With r2SCAN+rVV10, we obtain for Bi2 S3 (C2/m) a K/G of 2.59, a compressional wave velocity of 3.49 km/s, a transverse wave speed cT of 1.76 km/s, an average sound velocity of 1.98 km/s, a Debye temperature (ΘD) of 199 K and a minimum lattice thermal conductivity of 0.44 W/(m·K). Experimentally, Bi2 S3 (Pnma) has a longitudinal speed of sound of 2.864 km/s, a transverse speed of sound of 1.6 km/s and a mean speed of sound of 1.781 km/s. Calculations on Ag1 Bi2 F1 Se3 (P21/m) with r2SCAN meta-GGA yield a K/G of 3.76, a compressional wave velocity of 3.25 km/s, a transverse wave speed cT of 1.44 km/s, an average sound velocity of 1.63 km/s, a Debye temperature (ΘD) of 166 K and a minimum lattice thermal conductivity of 0.40 W/(m·K). Calculations on Al12 Au1 La4 (Im-3m) with r2SCAN meta-GGA (remark: metallic, and in good metals electrons carry most of the heat) yield a K/G of 1.36, a compressional wave velocity of 5.41 km/s, a transverse wave speed cT of 3.30 km/s, an average sound velocity of 3.64 km/s, a Debye temperature (ΘD) of 392 K and a minimum lattice thermal conductivity of 0.87 W/(m·K). Calculations on In8 La2 Mg1 (P4/mmm) with r2SCAN meta-GGA (remark: metallic, and in good metals electrons carry most of the heat) yield a K/G of 2.01, a compressional wave velocity of 3.49 km/s, a transverse wave speed cT of 1.91 km/s, an average sound velocity of 2.13 km/s, a Debye temperature (ΘD) of 211 K and a minimum lattice thermal conductivity of 0.45 W/(m·K).